Simulation summary

formula & space group & case & functional & remark & theoretical band gap [eV] & lab value \\
\hline
ordered AlAs0.75Sb0.25 & I-42m, No. 121 & - & DD-PBE0 & - & 1.55 & - \\
ordered GaSe0.5S0.5 & P2_1/m, No. 11 & - & HSE06+D3(BJ) & - & 2.16 & - \\
1T-vanadium ditelluride & P-3m1, No. 164 & (0001)-plane biaxial strain: +3% & LDA+SOC & - & 0.00 & - \\
Ag2AlBSe4 & I-4, No. 82 & - & HSE06 & - & 2.38 & - \\
CH7P7O4 & Pc, No. 7 & under 4.5 GPa pressure & HSEsol & - & 1.70 & - \\
Nb2VCr & P4/mmm, No. 123 & lattice parameters set to Nb2VMo values & r²SCAN & - & 0.00 & - \\
lithium orthoantimonate & I4/mmm, No. 139 & - & HSE06 & - & 3.66 & - \\
Pt5NiP & P4/mmm, No. 123 & - & rSCAN & - & 0.00 & - \\
C18H8N4O2 & C2/m, No. 12 & under 4 GPa pressure & r2SCAN+D3(BJ) & - & 1.40 & - \\
Ni5AuIn9 & P31m, No. 157 & - & HSE12s & - & 0.00 & - \\
K4ZnAsP & R3m, No. 160 & - & SCAN & - & 1.18 & - \\
CoNi5 & P4/mmm, No. 123 & (001)-plane biaxial strain: +0.5% & HSE03 & - & 0.00 & - \\
Ag4Zn2SnSiO8 & P1, No. 1 & - & GW (G0W0@r2SCAN) & - & 1.53 & - \\
HfPdNiAl & F-43m & on the lattice of HfPdAuAl & HSE06 & - & 0.00 & - \\
Hf2ZrSnO8 & P-42m, No. 111 & - & WC & - & 3.93 & - \\
wolframite-type magnesium tungsten oxide & P2/c, No. 13 & ε_[100] = -0.75%, uniaxial & PBEsol & - & 3.30 & unstrained MgWO4 (wolframite, monoclinic, P2/c): band gap 4.06 eV \\
In4Ga3AlP8 & P-4m2 & - & HSE06 & - & 1.96 & - \\
CdZn2STe2 & C222, No. 21 & ε_biax = +2% in the (001) plane, all other strains zero & r²SCAN & - & 0.24 & - \\
GdCoPb5 & P4/mmm & +2% biaxial strain in the (001) plane, other dimensions held & HSE06 & - & 0.00 & - \\
boron monoselenide & R-3m, No. 166 & under 2 GPa pressure & HSE03 & - & 2.25 & - \\
CoIr3 & I4/mmm & on the lattice of CoPt3 & HSE06 & - & 0.00 & - \\
Y2OIBr & C2/m & - & r2SCAN+D3(BJ) & - & 0.17 & - \\
V3SiO & Cmcm, No. 63 & - & HSE06 & - & 0.00 & - \\
La5CSe4 & I4 & - & HSE06 & - & 0.00 & - \\
SrCo2NiF8 & P2/m, No. 10 & - & PBEsol+DMFT & not the ground state & 6.54 & - \\
Ca2MgO3 & Immm, No. 71 & - & HSE06 & - & 5.85 & - \\
Rb2GeBr2I2 & I4/mmm, No. 139 & - & HSEsol & - & 1.64 & - \\
Y4Ir3Au & P4/mmm, No. 123 & ε_[100] = +2%, uniaxial & r²SCAN & - & 0.00 & - \\
RuPtCu2Al2 & Fmm2, No. 42 & lattice parameters set to RuCoCu2Al2 values & HSE06 & - & 0.00 & - \\
PbH4 & C2/c, No. 15 & under 2 GPa pressure & GW (G0W0@HSE06) & - & 5.64 & - \\
Mn3Sn & P6_3/mmc, No. 194 & under 4 GPa pressure & HSE06 & - & 0.00 & - \\
Sc2CoRh3Sn2 & Fmmm, No. 69 & ε_[100] = +1.5%, uniaxial & HSE06 & - & 0.00 & - \\